A Cu$_{Ta}$ center in trirutile Ta$_2$VO$_6$ (1 out of 8) was studied in HSE06 (remark: not the ground state; doubtful: the cell isn't fully relaxed), where its theoretical largest E$_g$ near the Fermi energy equals 1.141 eV, its theoretical E$_{gap}$ (HOMO-LUMO) equals 1.141 eV, its total spin magnetic moment of the cell equals 8 μ_B and its largest on-site spin moment equals 1.658 μ_B.
Within SCAN+rVV10, a Sb$_{Bi}$ center (site 2 of 2) in strontium palladium bismuth oxide (SrPdBi$_2$O$_6$) (R3, No. 146) (1 out of 8) (remark: doubtful: the cells may differ in a second way, such as a distortion that only some of them made, so their differences needn't come from the stated change) is found to have a theoretical largest E$_g$ near the Fermi energy of 1.034 eV and a theoretical E$_{gap}$ (HOMO-LUMO) of 1.034 eV.
Within evGW0@r2SCAN, a Sb$_{S}$ center (5-fold site) in strontium tin sulfide (SrSnS$_3$) (Cmcm, No. 63) (1 out of 18) is found to have a theoretical largest E$_g$ near the Fermi energy of 0.770 eV and a theoretical E$_{gap}$ (HOMO-LUMO) of 0.770 eV.
Within HSE06, bixbyite In2O3 (Ia-3) is found to have a theoretical largest E$_g$ near the Fermi energy of 2.569 eV and a theoretical E$_{gap}$ (HOMO-LUMO) of 2.569 eV. In experiments on it, the band gap is 2.9 eV (bixbyite).
A neutral V$_{S}$ center (site 2 of 4) in Rb$_2$AgPS$_4$ (P$\bar{1}$, No. 2) (supercell of 32 atoms) was studied in PBEsol, where its theoretical largest E$_g$ near the Fermi energy equals 2.052 eV and its theoretical E$_{gap}$ (HOMO-LUMO) equals 2.052 eV. Experiment gives undoped Rb2AgPS4 (P-1) a band gap of 2.6 eV (298 K, diffuse reflectance).
Within evGW@r2SCAN, fergusonite YNbO4 (C2/c) is found to have a theoretical largest E$_g$ near the Fermi energy of 5.954 eV and a theoretical E$_{gap}$ (HOMO-LUMO) of 5.954 eV. Experiment gives YNbO4 (C2/c) an optical gap of 4.4 eV (luminescence excitation spectrum).
Within HSE06, GeSi$_{11}$ (P31m, No. 157) is found to have a theoretical largest E$_g$ near the Fermi energy of 1.112 eV and a theoretical E$_{gap}$ (HOMO-LUMO) of 1.112 eV.
A Fe$_{V}$ center in magnesium vanadium oxide (MgVO$_3$) (Cmcm, No. 63) (1 out of 8) was studied in DD-PBE0, where its theoretical largest E$_g$ near the Fermi energy equals 2.290 eV, its total spin magnetic moment of the cell equals 11 μ_B and its largest on-site spin moment equals 3.818 μ_B.
Within HSE12, Cs substituting for K in K2RuF2Cl4 (C2/m) (1 in 8) (remark: doubtful) is found to have a theoretical largest E$_g$ near the Fermi energy of 2.861 eV.
A Se$_{P}$ center in ordered AlP$_{0.125}$As$_{0.875}$ (R3, No. 146) (1 out of 4) was studied in r2SCAN, where its theoretical largest E$_g$ near the Fermi energy equals 0.796 eV and its theoretical E$_{gap}$ (HOMO-LUMO) equals 0.000 eV.
Within HSE06, Mo substituting for Cu in spinel GeCu2O4 (I41/amd) (1 in 8) (remark: doubtful: the moment doesn't fit the electron count, so bands are partly filled on this k-mesh) is found to have a theoretical largest E$_g$ near the Fermi energy of 0.893 eV, a theoretical E$_{gap}$ (HOMO-LUMO) of 0.000 eV, a total spin magnetic moment of the cell of 2.5 μ_B and a largest on-site spin moment of 1.858 μ_B.
A neutral Pt-on-Ca antisite in Ca2PtO4 (Pbam) (28-atom cell) was studied in r2SCAN0, where its theoretical largest E$_g$ near the Fermi energy equals 3.214 eV and its theoretical E$_{gap}$ (HOMO-LUMO) equals 3.214 eV.
Within HISS, an Al$_{Ge}$ center in Sr$_3$GeO$_5$ (P$\bar{4}$3m, No. 215) (1 out of 4) is found to have a theoretical largest E$_g$ near the Fermi energy of 4.194 eV, a theoretical E$_{gap}$ (HOMO-LUMO) of 0.000 eV, a total spin magnetic moment of the cell of 1 μ_B and a largest on-site spin moment of 0.253 μ_B.
Within HSE12, an As$_{Se}$ center in a sheet of HgTeSe$_2$ (1 out of 24) is found to have a theoretical largest E$_g$ near the Fermi energy of 1.725 eV, a theoretical E$_{gap}$ (HOMO-LUMO) of 0.703 eV, a total spin magnetic moment of the cell of 1 μ_B and a largest on-site spin moment of 0.148 μ_B.
Within HSE06, a Ti$_{In}$ center (site 1 of 2) in yttrium scandium indium nitride (YScInN$_3$) (C2, No. 5) (1 out of 6) is found to have a theoretical largest E$_g$ near the Fermi energy of 2.046 eV and a theoretical E$_{gap}$ (HOMO-LUMO) of 0.000 eV.
Within TASK, InAlP2 (Pmm2) is found to have a theoretical largest E$_g$ near the Fermi energy of 2.375 eV and a theoretical E$_{gap}$ (HOMO-LUMO) of 2.375 eV. Experimentally, Al0.5In0.5P (alloy, F-43m) has a smallest direct gap of 2.69 eV (film, 5 K).
Within LDA, a Sn$_{P}$ center in Na$_3$InP$_2$O$_8$ (C2/m, No. 12) (1 out of 8) is found to have a theoretical largest E$_g$ near the Fermi energy of 2.714 eV and a theoretical E$_{gap}$ (HOMO-LUMO) of 0.279 eV.
Vanadium substituting for tantalum in a sheet of TaTe$_2$ (tantalum(IV) telluride) (1 out of 12) was studied in HISS, where its theoretical largest E$_g$ near the Fermi energy equals 0.396 eV, its theoretical E$_{gap}$ (HOMO-LUMO) equals 0.396 eV, its total spin magnetic moment of the cell equals 12 μ_B and its largest on-site spin moment equals 2.456 μ_B.
Within DD-r2SCANH, the point defect Au_{Hg} in SnHgCs2Te4 (I-42m) (on 1 of 4 sublattice sites) (remark: doubtful) is found to have a theoretical largest E$_g$ near the Fermi energy of 0.668 eV and a theoretical E$_{gap}$ (HOMO-LUMO) of 0.668 eV.
Within HISS, Ge substituting for Sn in Mg2SnSiP4 (I-4) (1 in 8) is found to have a theoretical largest E$_g$ near the Fermi energy of 2.553 eV and a theoretical E$_{gap}$ (HOMO-LUMO) of 2.553 eV.
Within optPBE-vdW, a neutral V$_{Ge}$ center in AgGeTaO$_5$ (C2/c, No. 15) (supercell of 32 atoms) is found to have a theoretical largest E$_g$ near the Fermi energy of 2.667 eV and a theoretical E$_{gap}$ (HOMO-LUMO) of 0.156 eV.
Within DD-r2SCANH, Mg2GeSi2O8 (C2/m) is found to have a theoretical largest E$_g$ near the Fermi energy of 7.241 eV and a theoretical E$_{gap}$ (HOMO-LUMO) of 7.241 eV.
Within DD-r2SCANH, yttrium scandium indium nitride (Y$_6$ScInN$_8$) (P2/m, No. 10) is found to have a theoretical largest E$_g$ near the Fermi energy of 1.424 eV and a theoretical E$_{gap}$ (HOMO-LUMO) of 1.424 eV.
Within optB88-vdW, a neutral Zr$_{Mn}$ center in manganese zirconium oxide (MnZrO$_3$) (R3c, No. 161) (supercell of 40 atoms) is found to have a theoretical largest E$_g$ near the Fermi energy of 1.124 eV and a theoretical E$_{gap}$ (HOMO-LUMO) of 0.000 eV.
A Lu$_{La}$ center in lanthanum scandium oxide (LaSc$_3$O$_6$) (R3, No. 146) (1 out of 4) was studied in r2SCAN, where its theoretical largest E$_g$ near the Fermi energy equals 4.757 eV and its theoretical E$_{gap}$ (HOMO-LUMO) equals 4.757 eV.
Mg$_2$Zn$_3$S$_4$Se (Imm2, No. 44) was studied in HSE06, where its theoretical largest E$_g$ near the Fermi energy equals 3.393 eV and its theoretical E$_{gap}$ (HOMO-LUMO) equals 3.393 eV.
Within HSE06, a neutral Li$_{i}$ center in cesium manganese telluride (CsMnTe$_2$) (P$\bar{1}$, No. 2) (supercell of 32 atoms) is found to have a theoretical largest E$_g$ near the Fermi energy of 0.812 eV and a theoretical E$_{gap}$ (HOMO-LUMO) of 0.000 eV.
Within HSE06@PBE, a neutral V$_{W}$ center in WO$_3$ (tungstic oxide) (P$\bar{4}$2$_1$m, No. 113) (supercell of 32 atoms) is found to have a theoretical largest E$_g$ near the Fermi energy of 1.835 eV and a theoretical E$_{gap}$ (HOMO-LUMO) of 1.506 eV. When undoped WO3 (phase not stated) is measured, the band gap is 2.7 eV (indirect, approximate).
Within PBEsol, a Bi$_{Ca}$ center in scheelite-type calcium wolframate (x_Bi = 25%) is found to have a theoretical largest E$_g$ near the Fermi energy of 3.547 eV and a theoretical E$_{gap}$ (HOMO-LUMO) of 0.000 eV.
Within HSE12, lanthanum manganese fluoride (LaMnF$_5$) (C2/c, No. 15) (remark: not the ground state) is found to have a theoretical largest E$_g$ near the Fermi energy of 5.682 eV, a theoretical E$_{gap}$ (HOMO-LUMO) of 5.682 eV and a largest on-site spin moment of 4.439 μ_B.
Y substituting for Sr in SrCa3O4 (Pm-3m) (1 in 8) was studied in PBEsol, where its theoretical largest E$_g$ near the Fermi energy equals 3.196 eV and its theoretical E$_{gap}$ (HOMO-LUMO) equals 0.000 eV.
InAl3BAs5 (R3m) was studied in HSE12s, where its theoretical largest E$_g$ near the Fermi energy equals 0.302 eV and its theoretical E$_{gap}$ (HOMO-LUMO) equals 0.302 eV.